DFT results

crystal  space group  case  functional  remark  computed min. direct gap [eV]  measured
Mg₄SSe₃(112̄0)  No. 187  6.7 Å film  DFT (r2SCAN)  -  2.955  -
Sc₃C₂F  No. 164  -  DFT (LDA)  -  0.314  -
Ag₄WO₄  No. 139  -  DFT-PBE  -  0.942  -
Hg3Zn2CdS3Se3  P31m  (10-10) surface, 12.4 Å film  DFT (LDA)  -  1.129  -
ilmenite-type calcium stannate  -  -  DFT-PBEsol  -  3.386  -
zinc-blende iron mononitride(110)  No. 216  6.0 Å film  DFT (r2SCAN)  -  0.270  -
antifluorite potassium hexachloroplatinate(IV)  -  -  PBE0@PBE  -  3.877  -
BiSbSeTe₂  No. 6  isolated sheet, 1 layer  HSE06@PBE  -  1.301  -
wurtzite cadmium sulphide(101̄0)  -  14.3 Å film  hybrid DFT (HSE06)  -  2.414  bulk CdS (P63mc): band gap 2.42 eV (bulk)
CuPt-ordered AlGaAs₂(112̄0)  -  8.1 Å film  HSE06@PBE  -  2.009  -
Bi4S3Te3  Cm  -  DFT (r2SCAN)  -  0.666  Bi2Te1.5S1.5 (alloy, R-3m): band gap 0.2 eV (ARPES at 10-80 K)
GeSSe  No. 156  isolated sheet, 2 layers  hybrid DFT (HSE06)  doubtful: the step to a band edge, which was taken from another method's bands, may not hold here  1.186  -